Calculated properties

Calculations on rutile vanadium(IV) oxide in P4<sub>2</sub>/mnm with PBEsol+SOC yield a density of states within about 0.2 eV of the Fermi level of 0.512 states/eV per atom, a largest spin moment on one atom of 1.033 μB and a largest orbital moment on one atom, in size of 0.023 μB.
Calculations on orthorhombic Ni<sub>2</sub>In<sub>3</sub> in Immm with RPA@r²SCAN yield an energy of formation of 0.0 eV per atom. In experiments on Ni2In3 (P-3m1), the formation enthalpy is -0.2147 eV/atom (298.15 K, experimental value quoted from Schmid).
With vdW-DF3-opt1, we obtain for tetragonal SnSe<sub>3</sub> in P4/mmm a calculated band gap of 0.0 eV.
Calculations on cubic Cu<sub>2</sub>LaMg in Fm-3m with DFT-HSE06 yield a volume of 21 Å³ per atom.
Calculations on tetragonal SnIrNiTi in I-4m2 with LDA+SOC yield a net moment of 0.2 μB per atom.
Calculations on tetragonal InZrSc<sub>2</sub> in P4/mmm (-2% biaxial strain in the (001) plane) with DFT (LDA) (remark: doubtful) yield an energy relative to the unstrained cell of 3.930 meV/atom.
Calculations on Sc2C in Fd-3m (on the lattice of Hf2C) with DFT-HSE06 (remark: doubtful) yield a calculated smallest direct gap of 0.591 eV.
With BEEF-vdW, we obtain for tetragonal Co<sub>3</sub>Ir<sub>5</sub> in P4/mmm (remark: doubtful) a volume of 13 Å³ per atom.
With DFT-PBEsol, we obtain for orthorhombic Hf<sub>2</sub>PbSrO<sub>6</sub> in Imm2 (+2% uniaxial strain along [001], other dimensions held) a calculated smallest direct gap of 3.566 eV.
With DFT-r2SCAN, we obtain for rhombohedral cesium hexafluoroiodate(V) in R-3 (+1% biaxial strain in the (10-10) plane) a volume of 19 Å³ per atom.
Calculations on monoclinic InSeS in P2<sub>1</sub>/c with TASK yield a mean electron mass of 0.63 electron masses.
With WC, we obtain for Cs2Au2Se3S in Amm2 (remark: doubtful: it includes the strain energy of another functional's geometry) an energy of formation of -0.6 eV per atom.
With r²SCAN+SOC, we obtain for Ta2NbW5 in Pmm2 an energy of formation of 0.1 eV per atom.
Calculations on Na2InGaS4 in I-4 with DFT-PBEsol yield a mean electron mass of 0.27 electron masses.
Calculations on Zn2Ge2Bi3As in C2 (on the lattice of Zn2Sn2Bi3As) with PET-OMAD-S (machine-learned potential) (remark: without LO-TO splitting) yield a top optical phonon of 200 cm⁻¹.
Calculations on orthorhombic Mo<sub>5</sub>Ta<sub>4</sub>W<sub>3</sub> in Imm2 with DFT-HSE06 yield a density of states within about 0.4 eV of the Fermi level of 0.421 states/eV per atom, a shear modulus (Hill average) of 105.7 GPa, a Young's modulus (Hill average) of 280.6 GPa, a highest zone-centre vibration of the computed cell of 244.3 cm⁻¹, a Poisson's ratio (Hill average) of 0.328 and a longitudinal speed of sound in a polycrystal of 5.253 km/s.
Calculations on Li2Tl2STe3 in C2 (-1% biaxial strain in the (001) plane) with evGW@r²SCAN yield a calculated smallest direct gap of 1.669 eV.
Calculations on Ag2AuTeSe3Br in Cm with DFT-r2SCAN yield a density of 6.323 g/cm³, a mean distance to the nearest neighbour of 2.582 Å, a lattice constant a of 9.486 Å, a lattice constant b of 8.113 Å, a lattice constant c of 5.884 Å and a β of the conventional cell of 96.20 °.
Calculations on tetragonal Ga<sub>2</sub>MoTi<sub>3</sub> in P4/mmm with DFT-PBEsol yield an elastic constant C33 of 199.8 GPa, an elastic constant C44 of 65.50 GPa, a Drude plasma energy (mean over directions) of 2.300 eV, a Drude plasma energy (in the basal plane) of 2.510 eV, a resistivity times mean free path, ρλ (mean over directions) of 24.32 10⁻¹⁶ Ω m² and a resistivity times mean free path, ρλ (in the basal plane) of 19.95 10⁻¹⁶ Ω m².
With SevenNet-l3i5 (machine-learned potential), we obtain for hexagonal RuWHfC in P-6m2 a lowest optical phonon at the zone centre (negative if imaginary) of 45.38 cm⁻¹.
Calculations on hexagonal AgNaS in P6<sub>3</sub>/mmc with DFT (LDA) (remark: without LO-TO splitting) yield a top optical phonon of 236 cm⁻¹.
Calculations on orthorhombic Cu<sub>2</sub>TeS in Cmc2<sub>1</sub> with DFT-r2SCAN yield a density of states within about 0.2 eV of the Fermi level of 0.221 states/eV per atom, a shear modulus (Hill average) of 13.26 GPa, a Young's modulus (Hill average) of 35.97 GPa, a Poisson's ratio (Hill average) of 0.356, a longitudinal speed of sound in a polycrystal of 3.213 km/s and a transverse speed of sound in a polycrystal of 1.519 km/s.
Calculations on monoclinic Sr<sub>2</sub>SiF<sub>8</sub> in C2/m (+3% uniaxial strain along [001]) with r²SCAN+D4 yield a calculated smallest direct gap of 7.537 eV.
Calculations on rhombohedral HgPbNa<sub>2</sub>Cl<sub>6</sub> in R3 with DFT-PBEsol yield an elastic Debye temperature of 150.7 K.
With PET-OMat-S (machine-learned potential), we obtain for orthorhombic Zr<sub>2</sub>Mo<sub>3</sub>HfC<sub>2</sub>N<sub>4</sub> in Amm2 an energy of formation of -0.8 eV per atom.
With r²SCAN+D3(BJ), we obtain for rhombohedral titanium(I) fluoride in R-3m (+2% biaxial strain in the (0001) plane) a volume of 13 Å³ per atom.
Calculations on orthorhombic Ru<sub>2</sub>CaC<sub>2</sub> in Fddd with MACE-MPA-0 (machine-learned potential) yield a bulk modulus of 189 GPa.
Calculations on orthorhombic Al<sub>3</sub>NPAs in Imm2 with DFT-r2SCAN yield a calculated smallest direct gap of 0.867 eV.
With DFT-r2SCAN, we obtain for tetragonal In<sub>2</sub>CdSiN<sub>4</sub> in I-42m (at 5 GPa) (remark: without LO-TO splitting) a top optical phonon of 817 cm⁻¹.
With r²SCAN+D3(BJ)-ATM, we obtain for monoclinic MgSr<sub>5</sub>O<sub>6</sub> in C2/m (+2% biaxial strain in the (100) plane) a volume of 16 Å³ per atom.
With DFT-r2SCAN, we obtain for hexagonal NiGdAs in P6<sub>3</sub>/mmc a net moment of 2.4 μB per atom.
With PBEsol on HSE06 bands + SOC, we obtain for tetragonal GaB<sub>2</sub>N<sub>2</sub>P in I-4m2 (-0.5% biaxial strain in the (110) plane) an electron mobility at 300 K (mean over directions) of 227.1 cm²/(V s), an electron mobility at 300 K (in the strained plane, on average) of 177.3 cm²/(V s), an electron mobility at 300 K (normal to the strained plane) of 326.8 cm²/(V s), a hole mobility at 300 K (mean over directions) of 202.1 cm²/(V s), a hole mobility at 300 K (in the strained plane, on average) of 184.1 cm²/(V s) and a hole mobility at 300 K (normal to the strained plane) of 238.1 cm²/(V s).